At the rev-vdW-DF2 level, orthorhombic Mo3Te8W (Pmm2) ([010], [001] shear strain component = +1.5%) shows a strain energy per atom of 0.372 meV per atom and a τ of 0.309 GPa. According to GFN1-xTB (tight binding), monoclinic GeN8Si5 (Pm) (ε_biax = -1.5% in the (001) plane) has a conduction-band effective mass of 0.83 m_0. According to PBE, orthorhombic NbS8Ti2V (Pmmm) has a formation enthalpy of -0.98 eV per atom. At the r²SCAN level, TiLuO3 (P3m1) (at 5 GPa) shows a net spin moment of 0.20 Bohr magnetons per atom. At the PBEsol level, LiCa2Tl (Fm-3m) shows a cell length a of 7.611 angstrom, a density ρ of 4.392 g/cm3 and a mean NN distance of 3.296 angstrom. At the PBE level, orthorhombic As4Fe4KRb (Cmmm) shows a N(EF) of 0.880 states/eV per atom, a spin polarisation in the vicinity of the Fermi level of -70.47 % and a largest single-site spin moment (m_max) of 0.942 μB. According to PBE, trigonal CoCu2Ni (P3m1) (ε_biax = -3% in the (0001) plane) has an average DOS within approximately ±0.2 eV of the Fermi level of 0.892 states/eV per atom, an average vF of 3.251 10⁵ m/s, a spin polarisation in the vicinity of the Fermi level of -63.51 %, a largest single-site spin moment (m_max) of 1.624 μB, a strain energy per atom of 25.78 meV per atom and an average of the two in-plane principal stresses (tension taken as positive) of -12.88 GPa. According to PBEsol, cubic AuNi2Sn (Fm-3m) has an average DOS within approximately ±0.4 eV of the Fermi level of 0.583 states/eV per atom. At the PBEsol level, monoclinic Cd2MnTe3 (Cm) ([010] axis strained by +3%, remaining dimensions unchanged) shows a conduction-band effective mass of 0.12 m_0. According to PBE, monoclinic InLiMoO4 (Cm) has a formation enthalpy of -1.81 eV per atom. At the LDA level, Sn2Si6C5Ge3 (P3m1) shows an average DOS within approximately ±0.4 eV of the Fermi level of 0.170 states/eV per atom. At the PET-OMAD-S (machine-learned potential) level, rhombohedral InO6ScZn3 (R3m) (uniaxially strained by +3% along [11-20]) shows a strain energy per atom of 4.372 meV per atom and a uniaxial stress (tension positive) of 3.715 GPa. Experimentally, AuSn (P63/mmc) has a volume of 22.35 Å³/atom (diffraction). At the r²SCAN level, delta-AuSn shows a mean atomic volume of 23.0 Å³/atom. At the MACE-MPA-0 (machine-learned potential) level, SnGe5 (Imm2) (+1.6% biaxial strain in the (100) plane) shows a mean atomic volume of 25.6 Å³/atom. Experimentally, AsGa2P (alloy, F-43m) has a band gap of 2.0 eV (300 K). According to B3LYP, orthorhombic AsGa2P (Ima2) has a calculated E_gap of 2.30 eV. Experiment gives RbI (rocksalt, Fm-3m) at ambient pressure a band gap of 6.1 eV. According to RPBE, rock-salt RbI (Fm-3m) (at 1.5 GPa) has a calculated lowest direct bandgap of 4.196 eV. According to PET-OMat-S (machine-learned potential), hexagonal B5N6Sb (P-6m2) (remark: doubtful: it includes the strain energy of another functional's geometry) has a formation enthalpy of 0.73 eV per atom. At the PBEsol level, tetragonal Br4Cd3F2 (I4/mmm) (ε_biax = +1.6% in the (001) plane) shows a cell length a of 8.047 angstrom, a unit cell dimension c of 8.444 angstrom, a density ρ of 4.220 g/cm3, a mean NN distance of 2.410 angstrom, a minimum first-shell distance around F of 2.111 angstrom and a d_max from F to its first coordination shell of 2.111 angstrom. According to r²SCAN, tetragonal FeMnPt6 (P4/mmm) (uniaxially strained by +1% along [110]) has a mean atomic volume of 14.9 Å³/atom. At the PET-OMAD-S (machine-learned potential) level, orthorhombic Bi2GeS2Te2 (Imm2) (P = 6 GPa) shows a mean atomic volume of 25.7 Å³/atom. According to LDA, monoclinic lanthanum yttrium oxide (Cm) (ε_biax = -1% in the (001) plane) has a cell length a of 14.24 angstrom, a lattice parameter b of 3.506 angstrom, a unit cell dimension c of 8.859 angstrom, a density ρ of 6.326 g/cm3, a mean NN distance of 2.249 angstrom and a minimum first-shell distance around O of 2.180 angstrom. According to WC, ZnGe4S5 (I4/mmm) (at 4 GPa) has a mean atomic volume of 18.0 Å³/atom. At the r²SCAN level, orthorhombic ClCsI5RbSn (Imm2) shows a calculated E_gap of 0.64 eV. At the PBE0 level, tetragonal Cd2Te3Zn (I-4m2) (ε_biax = -3% in the (001) plane) shows a calculated lowest direct bandgap of 2.146 eV.